DFT results

ordered Sn0.25Si0.25Ge0.5 in P-4m2
functional: PBE
volume: 25.7 Å³/atom

ordered MnSb0.25As0.75 in P-6m2
functional: PET-OMat-S (machine-learned potential)
volume: 17.2 Å³/atom

thortveitite-type scandium disilicate
functional: PBEsol
volume: 11.5 Å³/atom
experiment: volume 11.47 Å³/atom (diffraction)

PtCuAl3 in P3m1
functional: PBE
volume: 15.8 Å³/atom

SnSb2Te4 in R-3m
functional: rVV10
volume: 34.1 Å³/atom
experiment: volume 31.94 Å³/atom (diffraction)

PdCo2Si6 in P-3m1
functional: LDA
volume: 13.3 Å³/atom

ordered FeTe0.75S1.25 in R3
functional: PBE
volume: 15.9 Å³/atom

LiAgS in F-43m
functional: SevenNet-0 (machine-learned potential)
volume: 18.5 Å³/atom

Bi4CdCaO12 in Pm
functional: PBEsol
volume: 14.3 Å³/atom

beta-platinum(II) iodide in P2_1/c
functional: PBEsol
volume: 31.7 Å³/atom

rock-salt CaSe in Fm-3m
functional: PET-MAD-S 1.6 (machine-learned potential)
volume: 26.3 Å³/atom

MoHfAl2O8 in Cm
functional: PET-OMat-S+D3(BJ) (machine-learned potential)
volume: 12.0 Å³/atom

Ga2InSb3 in I-4m2
functional: LDA
volume: 29.7 Å³/atom

dimolybdenum nitride in R-3m
functional: PBE
volume: 12.2 Å³/atom
experiment: Mo2N (I41/amd): volume 11.76 Å³/atom (diffraction)

Al2GaInO6 in R32
functional: PBE
volume: 10.2 Å³/atom

face-centered cubic nickel
functional: AM05
volume: 10.4 Å³/atom
experiment: volume 10.94 Å³/atom (293 K, diffraction)

SnCs2Br5Cl in I4mm
functional: PET-OMat-S (machine-learned potential)
volume: 39.1 Å³/atom

In2GaAlAs4 in Cm
functional: SevenNet-l3i5 (machine-learned potential)
volume: 26.6 Å³/atom

ordered Al0.5Ga0.5P in P-4m2
functional: GFN1-xTB (tight binding)
volume: 21.9 Å³/atom

Mg6SSe2Te3 in Cm
functional: PBE
volume: 29.7 Å³/atom

CdCl2-type cadmium bromide
functional: PBE+D3
volume: 29.5 Å³/atom

NiZr2 in I4/mcm
functional: PBEsol
volume: 17.7 Å³/atom
experiment: volume 18.32 Å³/atom (diffraction)

FeTa in Pm-3m
functional: PBEsol
volume: 13.9 Å³/atom

Al3InAs2P2 in C2
functional: GFN1-xTB (tight binding)
volume: 22.5 Å³/atom

palladium diarsenide in C2/c
functional: LDA
volume: 18.9 Å³/atom
experiment: PdAs2 (Pa-3): volume 17.87 Å³/atom (diffraction)

SnHfS2Se2 in C2
functional: PET-OMat-S (machine-learned potential)
volume: 32.9 Å³/atom

ordered Mg0.5Zn0.5O in P-6m2
functional: LDA
volume: 10.9 Å³/atom

Ag10P2S8ICl3 in Cm
functional: r²SCAN
volume: 22.1 Å³/atom

ordered Sc0.6Ga0.4N in R-3m
functional: LDA
volume: 10.2 Å³/atom

ordered Hf0.5Zr0.5Si in P2_1/m
functional: PBE
volume: 17.5 Å³/atom

SiO2 in Pna21
functional: PBE
volume: 15.5 Å³/atom
experiment: SiO2 (P3121): volume 12.56 Å³/atom (diffraction)

SnCu3 in P6_3/mmc
functional: MACE-MPA-0 (machine-learned potential)
volume: 14.5 Å³/atom
experiment: SnCu3 (Cmcm): volume 14.29 Å³/atom (293 K, diffraction)